Simulation summary

According to r2SCAN+D3(BJ), TiHfZrTaSe8 (Cm, No. 8) (at 2 GPa) has an a-axis lattice constant of 13.52 Å, a lattice constant b of 3.600 Å, a unit cell dimension c of 12.51 Å, a crystallographic density D_x of 6.972 g/cm^3, an average nearest-neighbor distance of 2.581 Å and a minimum distance from Hf to its nearest neighbors of 2.599 Å.
According to DFT-r2SCAN, BiTeSe3 (P21/m) has an a-axis lattice constant of 7.043 Å, a lattice constant b of 4.352 Å, a unit cell dimension c of 10.67 Å, a crystallographic density D_x of 5.901 g/cm^3, an average nearest-neighbor distance of 2.731 Å and a conventional unit cell angle β of 99.17 degrees.
According to DFT-r2SCAN, CdHg2Zn2Se5 (R3m, No. 160) (R3m order with 0% unlike pairs) has an a-axis lattice constant of 4.210 Å, a unit cell dimension c of 52.08 Å, a crystallographic density D_x of 6.475 g/cm^3 and an average nearest-neighbor distance of 2.551 Å.
At the DFT-HSE06 level, PbCdSTe (R3m, No. 160) (+3% biaxial strain in the (0001) plane) shows an a-axis lattice constant of 4.379 Å, a unit cell dimension c of 40.26 Å, a crystallographic density D_x of 7.142 g/cm^3, an average nearest-neighbor distance of 2.987 Å, a minimum distance from Cd to its nearest neighbors of 2.882 Å and a distance from Cd to its farthest first-shell neighbor of 3.064 Å.
Experimentally, Li2Si3O7 (Pbcm) has a = 5.997, b = 4.869, c = 19.648 Å (298 K, diffraction, on the paper's own axes). According to DFT-HSE06, lithium trisilicate (Li2Si3O7) (Pbcm, No. 57) (+0.8% uniaxial strain along [100]) has an a-axis lattice constant of 6.036 Å, a lattice constant b of 4.883 Å, a unit cell dimension c of 19.66 Å, a crystallographic density D_x of 2.409 g/cm^3, an average nearest-neighbor distance of 1.658 Å and a minimum distance from O to its nearest neighbors of 1.580 Å.
At the DFT-r2SCAN level, Pb4Sn4S2Te5Se (P2/m, No. 10) shows an a-axis lattice constant of 7.676 Å, a lattice constant b of 4.436 Å, a unit cell dimension c of 14.69 Å, a crystallographic density D_x of 7.029 g/cm^3, an average nearest-neighbor distance of 3.077 Å and a conventional unit cell angle β of 99.99 degrees.
According to DFT-r2SCAN, YPtAlGe (Cmcm, No. 63) (-4.5% biaxial strain in the (001) plane) has an a-axis lattice constant of 3.861 Å, a lattice constant b of 17.36 Å, a unit cell dimension c of 4.415 Å, a crystallographic density D_x of 8.612 g/cm^3, an average nearest-neighbor distance of 2.560 Å and a minimum distance from Ge to its nearest neighbors of 2.392 Å.
At the r2SCAN+D3(BJ) level, Cu4HfZrSe6 (Pm, No. 6) (-0.8% uniaxial strain along [010]) shows an a-axis lattice constant of 6.982 Å, a lattice constant b of 3.726 Å, a unit cell dimension c of 9.969 Å, a crystallographic density D_x of 6.500 g/cm^3, an average nearest-neighbor distance of 2.462 Å and a minimum distance from Se to its nearest neighbors of 2.439 Å.
At the r2SCAN+rVV10 level, NiSb4Te7 (P-3m1) (at 6 GPa) shows an a-axis lattice constant of 4.037 Å, a unit cell dimension c of 22.61 Å, a crystallographic density D_x of 7.488 g/cm^3, an average nearest-neighbor distance of 2.879 Å, a minimum distance from Te to its nearest neighbors of 2.657 Å and a distance from Te to its farthest first-shell neighbor of 3.068 Å.
In experiments on Ti3O5 (C2/c), a = 10.115, b = 5.074, c = 7.182 Å (on the paper's own axes) and the density is 4.35 g/cm³ (γ, monoclinic, X-ray density). At the DFT-r2SCAN level, gamma-trititanium pentoxide shows an a-axis lattice constant of 10.11 Å, a lattice constant b of 5.041 Å, a unit cell dimension c of 7.211 Å, a crystallographic density D_x of 4.368 g/cm^3, an average nearest-neighbor distance of 1.946 Å and a conventional unit cell angle β of 112.2 degrees.
At the DFT-r2SCAN level, Mn2IrCo2PdGa2 (P-4m2, No. 115) (at 2 GPa) shows an a-axis lattice constant of 4.193 Å, a unit cell dimension c of 5.888 Å, a crystallographic density D_x of 10.68 g/cm^3, an average nearest-neighbor distance of 2.556 Å, a minimum distance from Ga to its nearest neighbors of 2.558 Å and a distance from Ga to its farthest first-shell neighbor of 2.565 Å.
According to DFT-PBEsol, MnFeGe (Pmmn, No. 59) has an a-axis lattice constant of 3.127 Å, a lattice constant b of 3.756 Å, a unit cell dimension c of 6.443 Å, a crystallographic density D_x of 8.047 g/cm^3, an average nearest-neighbor distance of 2.409 Å and a minimum distance from Fe to its nearest neighbors of 2.408 Å.